Within DFT-r2SCAN, the (1 1 0) K₃Sb₂ surface [C2/c] (19.3 Å film) is found to have a γ_surf of 0.21 J/m^2.
Within DFT-HSE06, the (0 0 1) Ca₂BiF surface [P2₁/c] (6.9 Å film) is found to have a calculated energy gap of 1.47 eV.
Within DFT-HSE06, TiFeCuAl [F4̄3m] is found to have an average DOS within approximately ±0.4 eV of the Fermi level of 0.602 states/eV per atom.
Within DFT-r2SCAN, a neutral indium vacancy (VIn) in InGaF₆ [P3̄1c] (48-atom cell) is found to have a total magnetization of the cell of 3 μB and a max. atomic spin moment ms of 0.481 μB.
Within DFT-HSE06, neutral interstitial silicon (Siᵢ) in Pt₂PdSi₄ [R3̄m] (28-atom cell, from the pure elements) (remark: doubtful: it includes the strain energy of another functional's geometry) is found to have a ΔEf of 0.84 eV.
Within DFT-PBEsol, neutral interstitial indium (Inᵢ) in Ca₅InGa₂ [Fmmm] (32-atom cell) is found to have an average DOS within approximately ±0.4 eV of the Fermi level of 0.758 states/eV per atom.
The neutral boron interstitial (Bᵢ) in Ni₆InSn [P6̄m2] (24-atom cell, from the pure elements) was studied in DFT-PBEsol, where its ΔEf equals -0.64 eV.
Within WC, C16 Al₂Cu is found to have an average DOS within approximately ±0.4 eV of the Fermi level of 0.339 states/eV per atom.
Within DFT-PBEsol, the (0 0 1) MgY₂ surface [Cmcm] (8.1 Å film) is found to have a γ_surf of 1.06 J/m^2.
the (1 1 0) IrCo₂Al surface [P4/mmm] (7.4 Å film) was studied in DFT-r2SCAN, where its magnetic moment equals 1.01 μB per atom.
Within DFT-HSE06, the (112̄0) In₂Ga₂PSb₃ surface [R3̄m] (9.9 Å film) is found to have a calculated energy gap of 0.00 eV.
hcp Au [P63/mmc] was studied in DFT-r2SCAN, where its cell length a equals 2.892 angstrom, its length of lattice vector c equals 4.868 angstrom, its theoretical density equals 18.55 g/cm³, its mean distance to the closest neighbouring atom equals 2.892 angstrom and its mean interatomic distance between gold and its 12 nearest neighbouring atoms equals 2.922 angstrom. In the lab, it shows a = 2.9, c = 4.88 Å (diffraction). In the lab, Au (native gold, Fm-3m) shows a density of 19.3 g/cm³.
Within r2SCAN+D3(BJ), an ultrathin sheet of NbCoTe₂ [P3m1] (2 layers) (remark: doubtful) is found to have a workfunction of 4.86 eV.
Mg₂FeCu₇In₂ [Cmm2] (close pair) was studied in DFT-r2SCAN (remark: doubtful), where its pair binding energy (negative = bound) equals -0.129 eV.
Sc5CoGa4 [P4/mmm] was studied in DFT-HSE06 (remark: doubtful: it includes the strain energy of another functional's geometry), where its E_f equals -0.65 eV atom⁻¹.
the (1 1 0) RbKAuAs surface [Ama2] (4.9 Å film) was studied in DFT-HSE06, where its calculated energy gap equals 0.60 eV.